Calculated properties

| Compound | Symmetry | System | Functional | Remark | Atomic volume [Å^3/atom] | measured |
|---|---|---|---|---|---|---|
| InGa4AlP6 | Cm | +0.5% biaxial strain in the (100) plane | PET-OMAD-S (machine-learned potential) | - | 21.1 | - |
| KFe2As2 | I4/mmm | +1% uniaxial strain along [100] | DFT-PBEsol | - | 18.9 | - |
| manganochromite (manganese(II) chromite) | - | - | PET-OMat-S (machine-learned potential) | - | 11.4 | volume = 10.72 Å³/atom (diffraction) |
| NiAs-type manganese monotelluride | - | +0.5% strain applied along the [11̄00] axis | DFT-PBE | - | 23.2 | unstrained MnTe (P63/mmc): volume = 25.70 Å³/atom (300 K, diffraction) |
| monoclinic Pb₂STe | C2/m | - | PET-OMat-S (machine-learned potential) | - | 31.2 | - |
| monoclinic MoS₂Se₂W | Pm | (001)-plane biaxial strain: -4.5% | SevenNet-l3i5+D3(BJ) (machine-learned potential) | - | 17.1 | - |
| tetragonal Ge₅Sn | I4̄m2 | +1.5% strain applied along the [001] axis | DFT-PBEsol | - | 24.9 | - |
| orthorhombic Ag₃Al | Pmmn | - | MACE-MPA-0 (machine-learned potential) | - | 17.1 | - |
| tetragonal BCGd₂W | P4₂/mnm | - | PBE+U | - | 17.8 | - |
| orthorhombic Ba₂O₃Pd | Immm | (001)-plane biaxial strain: -1.5% | DFT (LDA) | - | 16.3 | unstrained Ba2O3Pd (Immm): volume = 17.39 Å³/atom (diffraction) |
| trigonal Al₂BiO₆Sc | P3̄m1 | - | DFT-r2SCAN | - | 11.5 | - |
| rhombohedral AsGaInSb | R3m | -0.75% strain applied along the [112̄0] axis | DFT (LDA) | - | 27.6 | - |
| monoclinic CoLi₃Mn₄O₈ | C2/m | - | PBE+U | - | 9.7 | - |
| orthorhombic GeO₆Si₂ | C222 | - | DFT-PBE | - | 14.9 | - |
| tetragonal tungstic oxide | P4/nmm | - | DFT-r2SCAN | - | 13.9 | volume = 13.83 Å³/atom (diffraction) |
| orthorhombic Ag₂BrCl₃Cu₂ | Pmm2 | - | DFT-PBE | - | 20.3 | - |
| tetragonal Ba₂FeNbO₆ (barium ferroniobate) | P4/mmm | +2.4% strain applied along the [001] axis | PET-OMat-S (machine-learned potential) | not the ground state | 14.2 | - |
| hexagonal NbSSe | P6̄m2 | - | GFN1-xTB (tight binding) | - | 16.2 | - |
| trigonal elemental selenium | P3₂21 | -1.5% strain applied along the [112̄0] axis | PBE+D3(BJ) | - | 24.2 | unstrained Se (P3121): volume = 26.10 Å³/atom (diffraction) |
| trigonal IPZr | P3m1 | - | PBE+D3(BJ) | - | 26.3 | - |
| Al3Te2S | P-3m1 | - | DFT-r2SCAN | - | 22.2 | - |
| TiNiSi2 | P4/mmm | -1.5% biaxial strain in the (001) plane | DFT (LDA) | - | 11.9 | - |
| Ru (elemental ruthenium) | - | (101̄0)-plane biaxial strain: +3% | DFT-r2SCAN | - | 14.1 | unstrained Ru (P63/mmc): volume = 13.57 Å³/atom (diffraction) |
| rock salt germanium(II) telluride | - | - | DFT-PBEsol | - | 25.6 | volume = 27.27 Å³/atom (diffraction) |
| monoclinic Al₅N₆Y | P2/m | - | PET-OMAD-S (machine-learned potential) | - | 9.4 | - |
| monoclinic ZnSnF₆ (zinc hexafluorostannate) | Pm | - | DFT-PBE | - | 13.8 | ZnSnF6 (R-3): volume = 13.55 Å³/atom (diffraction) |
| orthorhombic Hf₂NbO₈W | Cmmm | - | PET-OMat-S (machine-learned potential) | - | 12.7 | - |
| Ge3Si5 | Cm | - | Tersoff (force field) | - | 21.0 | - |
| tetragonal Al₂BiLaO₆ | P4₂/mcm | under 16 GPa pressure | DFT-PBEsol | - | 10.0 | - |
| ScAg2CoF7 | Imma | - | PBE+U | - | 14.7 | - |
| orthorhombic Bi₄Nb₃Ta | Pmm2 | - | DFT-PBE | - | 23.2 | - |
| cubic CeLi₂ | Fd3̄m | - | SevenNet-l3i5 (machine-learned potential) | - | 23.9 | - |